[TM] LaRhBC (space group P4/nmm, no. 129): E_f = -0.44 eV atom⁻¹
[r2SCAN] cubic titanium disulphide: E_f = -1.50 eV atom⁻¹; vs observed: TiS2 (P-3m1): formation enthalpy -407 kJ/mol (powder, thermochemical tables of Kubaschewski et al.)
[PBEsol] PdNiIn2Bi (space group P3m1, no. 156): E_f = -0.18 eV atom⁻¹
[HSE06] Ca2MoWO8 (space group P2/c), 2 + 2 superlattice: E_f = -2.63 eV atom⁻¹